DFT results

compound & symmetry & case & method & remark & result & measured \\
\hline
Sr2Mn2O5 & Pbam & +1.5% biaxial strain in the (010) plane & MACE-MPA-0 (machine-learned potential) & not the ground state & volume per atom 14 Å^3/atom & unstrained Sr2Mn2O5 (Pbam): volume = 12.58 Å³/atom (diffraction) \\
Sr2HfPbO6 & P4/mmm & - & MACE-MPA-0 (machine-learned potential) & without LO-TO splitting & ω_max(Γ) 714 cm-1 & - \\
CrMnO4 & Cmmm & - & r²SCAN & doubtful: it includes the strain energy of another functional's geometry & E_form -2.0 eV/atom & - \\
Hf2GeSiO8 & I-4 & -1.5% biaxial strain in the (110) plane & MACE-MPA-0 (machine-learned potential) & - & strain energy per atom 5.431 meV per atom; mean in-plane normal stress in the tension-positive convention -5.730 GPa & - \\
WReO6 & P4/mmm & - & PET-OMAD-S (machine-learned potential) & - & lowest zone-centre optic mode frequency (negative when imaginary) 47.52 cm-1 & - \\
MgCaO2 & Pmn21 & - & MACE-MPA-0 (machine-learned potential) & - & VRH shear modulus G 32.70 GPa; VRH-averaged elastic modulus E 86.68 GPa & - \\
InGaTe3 & - & ultrathin sheet & DFT-LDA & - & mean 2D Young's modulus 54.25 N/m & - \\
L10 AuCu & P4/mmm & -0.5% biaxial strain in the (001) plane & EAM (force field) & - & strain energy per atom 0.295 meV per atom; mean in-plane normal stress in the tension-positive convention -0.666 GPa & - \\